* ordered In0.5Ga0.5N (R3m), (0001) in-plane biaxial strain of +1%: r²SCAN lattice constant a 3.393 Å, lattice constant c 16.50 Å, density 6.437 g/cm³, mean distance to the nearest neighbour 2.004 Å, shortest distance from Ga to its first shell of neighbours 1.926 Å, longest distance from Ga to its first shell of neighbours 2.046 Å
* ScZn2SbO6 (R3), +3.6% uniaxial strain along [0001]: r²SCAN lattice constant a 5.184 Å, lattice constant c 14.54 Å, density 5.790 g/cm³, mean distance to the nearest neighbour 1.997 Å, shortest distance from Sc to its first shell of neighbours 2.071 Å, longest distance from Sc to its first shell of neighbours 2.183 Å
* Pd4Ni (I4/mmm): GGA-PBEsol lattice constant a 2.717 Å, lattice constant c 18.70 Å, density 11.66 g/cm³, mean distance to the nearest neighbour 2.625 Å, shortest distance from Ni to its first shell of neighbours 2.564 Å, longest distance from Ni to its first shell of neighbours 2.717 Å
* Cu2ZnSnSe3Te (Cm), +1.2% biaxial strain in the (001) plane: r²SCAN lattice constant a 8.331 Å, lattice constant b 8.268 Å, lattice constant c 7.071 Å, density 5.689 g/cm³, mean distance to the nearest neighbour 2.469 Å, shortest distance from Zn to its first shell of neighbours 2.485 Å
* KAgZrF6 (P312): r²SCAN lattice constant a 6.059 Å, density 3.529 g/cm³, mean distance to the nearest neighbour 2.143 Å
* TaW5 (P-3m1): r²SCAN lattice constant a 4.508 Å, lattice constant c 5.517 Å, density 18.82 g/cm³, mean distance to the nearest neighbour 2.752 Å
* Mo2S2SeTe (Cm): r2SCAN+D3(BJ) lattice constant a 13.05 Å, lattice constant b 3.292 Å, lattice constant c 5.691 Å, density 6.345 g/cm³, mean distance to the nearest neighbour 2.478 Å, β of the conventional cell 98.08 °
* MgLaIrGe2 (I-4m2): r²SCAN lattice constant a 4.202 Å, lattice constant c 11.14 Å, density 8.454 g/cm³, mean distance to the nearest neighbour 2.710 Å
* Sr2SiS4 (Ama2): HSE lattice constant a 9.793 Å, lattice constant b 10.23 Å, lattice constant c 7.111 Å, density 3.092 g/cm³, mean distance to the nearest neighbour 2.344 Å; vs observed: Sr2SiS4 (monoclinic, P21/m): density 3.23 g/cm³ (X-ray density)
* MgSc2In (Pmmm): r²SCAN lattice constant a 3.276 Å, lattice constant b 4.276 Å, lattice constant c 6.465 Å, density 4.199 g/cm³, mean distance to the nearest neighbour 3.134 Å
* NaScBi2O6 (R3), +1.5% biaxial strain in the (0001) plane: r²SCAN lattice constant a 5.688 Å, lattice constant c 15.24 Å, density 6.788 g/cm³, mean distance to the nearest neighbour 2.151 Å, shortest distance from Bi to its first shell of neighbours 2.109 Å, longest distance from Bi to its first shell of neighbours 2.403 Å
* ZrIn2Ga (I4/mmm): r²SCAN lattice constant a 4.106 Å, lattice constant c 9.786 Å, density 7.861 g/cm³, mean distance to the nearest neighbour 2.904 Å, shortest distance from Ga to its first shell of neighbours 2.904 Å, longest distance from Ga to its first shell of neighbours 3.194 Å
* TaRh2 (Cmcm), (010) in-plane biaxial strain of -3.6%: r²SCAN lattice constant a 3.665 Å, lattice constant b 12.56 Å, lattice constant c 3.791 Å, density 14.72 g/cm³, mean distance to the nearest neighbour 2.639 Å, shortest distance from Ta to its first shell of neighbours 2.634 Å
* ordered Al0.75Ga0.25O (P1), uniaxially strained by +2.4% along [001]: r²SCAN lattice constant a 4.975 Å, lattice constant b 4.982 Å, lattice constant c 5.786 Å, density 2.989 g/cm³, mean distance to the nearest neighbour 1.810 Å, shortest distance from Ga to its first shell of neighbours 1.943 Å
* ordered In0.4Al0.6N (R3m), (0001) in-plane biaxial strain of +1%: r²SCAN lattice constant a 3.289 Å, lattice constant c 40.32 Å, density 5.020 g/cm³, mean distance to the nearest neighbour 1.935 Å, shortest distance from In to its first shell of neighbours 2.096 Å, longest distance from In to its first shell of neighbours 2.182 Å
* C38-type MnAlGe: r²SCAN lattice constant a 3.859 Å, lattice constant c 5.977 Å, density 5.767 g/cm³, mean distance to the nearest neighbour 2.521 Å, shortest distance from Mn to its first shell of neighbours 2.561 Å, longest distance from Mn to its first shell of neighbours 2.728 Å; vs observed: a = 3.914 Å, density 5.65 g/cm³ (tetragonal)
* In2GeSTe2 (P3m1): r²SCAN lattice constant a 4.157 Å, lattice constant c 10.97 Å, density 5.961 g/cm³, mean distance to the nearest neighbour 2.878 Å
* Ti3Pt2Ga (P4/mmm): r²SCAN lattice constant a 2.808 Å, lattice constant c 11.66 Å, density 10.89 g/cm³, mean distance to the nearest neighbour 2.774 Å
* Ga4PAs2Sb (P-42m): r²SCAN lattice constant a 5.734 Å, lattice constant c 5.726 Å, density 5.128 g/cm³, mean distance to the nearest neighbour 2.447 Å
* anatase TiO2, uniaxially strained by +1% along [110]: r²SCAN lattice constant a 3.798 Å, lattice constant c 9.551 Å, density 3.852 g/cm³, mean distance to the nearest neighbour 1.941 Å, shortest distance from O to its first shell of neighbours 1.941 Å, longest distance from O to its first shell of neighbours 1.985 Å; vs observed: unstrained TiO2 (anatase, I41/amd): a = 3.785, c = 9.513 Å (powder, diffraction database), density 3.9 g/cm³ (theoretical density)
* SbO2At (Cmcm), +1% biaxial strain in the (001) plane: r2SCAN+D3(BJ) lattice constant a 3.866 Å, lattice constant b 21.34 Å, lattice constant c 3.974 Å, density 7.372 g/cm³, mean distance to the nearest neighbour 2.304 Å, shortest distance from Sb to its first shell of neighbours 1.958 Å
* LaCo2NiC (P4/mmm): r²SCAN lattice constant a 3.919 Å, lattice constant c 4.157 Å, density 8.516 g/cm³, mean distance to the nearest neighbour 2.146 Å, mean distance from La to its 12 nearest neighbours 2.828 Å
* Cs2ZnF5 (P4/mmm), (001) in-plane biaxial strain of +1%: r²SCAN lattice constant a 6.491 Å, lattice constant c 4.106 Å, density 4.091 g/cm³, mean distance to the nearest neighbour 2.219 Å, shortest distance from Cs to its first shell of neighbours 3.104 Å, longest distance from Cs to its first shell of neighbours 3.245 Å
* CsGaF4 (P4/mmm): r²SCAN lattice constant a 3.879 Å, lattice constant c 6.453 Å, density 4.764 g/cm³, mean distance to the nearest neighbour 2.073 Å, mean distance from Ga to its 6 nearest neighbours 1.902 Å